First-principles data

[HSE12+SOC] LuMo5 (P4/mmm), +0.5% uniaxial deformation along [100]: theoretical energy gap = 0.00 eV
[HISS] Pd9CdIn2 (P-3m1): theoretical energy gap = 0.00 eV
[GLLB-SC] GaCuO2 (C2/m): theoretical energy gap = 2.09 eV [experiment: GaCuO2 (phase not stated): optical gap 3.6 eV (direct absorption edge, at F and L points)]
[HSE06] Cu2SiS3 (Cmc21), ε_biax = -3% in the (001) plane: theoretical energy gap = 2.24 eV [experiment: unstrained Cu2SiS3 (phase not stated): band gap 2.56 eV]
[HLE16] wurtzite magnesium telluride (P63mc), -2% uniaxial deformation along [11-20]: theoretical energy gap = 3.36 eV [experiment: unstrained MgTe (β, wurtzite, P63mc): band gap 3.49 eV (direct)]
[HSEsol] Hf2PdAg (Fm-3m): theoretical energy gap = 0.00 eV
[M06-SX] Mo2WSe6 (Cm), 0.5 GPa: theoretical energy gap = 1.63 eV
[HSE06] Sr2PtH4 (I4/mmm), ε_biax = -2% in the (001) plane: theoretical energy gap = 1.22 eV
[HSE06] Mg2Sc2Pd (I4/mmm): theoretical energy gap = 0.00 eV
[PBEsol] C15 HfCr2: theoretical energy gap = 0.00 eV
[HSE06] CsCdTlCl6 (P312), ε_biax = +1.5% in the (0001) plane: theoretical energy gap = 3.41 eV
[TM] CsRbLa2O4 (P-6m2), (0001)-plane biaxial strain: +3%, cell clamped out of plane: theoretical energy gap = 2.98 eV
[HISS+SOC] YC2 (yttrium dicarbide) (Fmmm): theoretical energy gap = 0.00 eV [experiment: YC2 (CaC2 type (C11a), body-centred tetragonal, I4/mmm): band gap 0 eV (a metal, no gap)]
[r2SCAN] Nb2Sn (Cmmm), keeping the Hf2Sn lattice: theoretical energy gap = 0.00 eV
[PBEsol+D3(BJ)] Ba2Sr2P2O (I4/mmm): theoretical energy gap = 0.41 eV
[M06-SX] SrCuSi (P63/mmc): theoretical energy gap = 0.00 eV
[HLE17] double perovskite NaBa2O6I: theoretical energy gap = 3.09 eV
[r²SCAN+SOC] MgScIrNi (F-43m): theoretical energy gap = 0.00 eV
[HSE06] PtCd (P4/nmm): theoretical energy gap = 0.00 eV
[LDA] ZrCoNiSi2 (I-4m2), +2% uniaxial deformation along [001]: theoretical energy gap = 0.00 eV
[LDA] Zn2SeCl2 (C2/m): theoretical energy gap = 0.45 eV
[DD-RSH-CAM] GeS2 (germanium(IV) sulfide) (Fdd2): theoretical energy gap = 4.63 eV [experiment: GeS2 (phase not stated): band gap 3.4 eV]
[optB86b-vdW] PtTe2 (platinum ditelluride) (P-3m1), +1% uniaxial deformation along [11-20]: theoretical energy gap = 0.00 eV [experiment: PtTe2 (layered 1T, P-3m1): band gap 0.5 eV (monolayer, scanning tunneling spectroscopy)]
[revM06] BaSr2Ga4O9 (R32): theoretical energy gap = 5.94 eV
[MS-PBEl] BaZn3 (P4/mmm): theoretical energy gap = 0.00 eV
[r²SCAN50] W2SnS3Se3 (Cm), +1.6% biaxial strain in the (001) plane, other dimensions held: theoretical energy gap = 2.42 eV
[r2SCAN] BaHOBr (P3m1): theoretical energy gap = 4.59 eV
[HSE06] LiZrRhSn (F-43m): theoretical energy gap = 1.80 eV
[r2SCAN] Ca8N4Se (F-43m): theoretical energy gap = 0.98 eV
[r²SCAN+D3(BJ)] ZnAt2 (P-3m1): theoretical energy gap = 1.70 eV
[PBE0-1/3] LuOF (lutetium oxyfluoride) (R-3m): theoretical energy gap = 8.47 eV
[HSE06] GaBP2 (P3m1): theoretical energy gap = 0.84 eV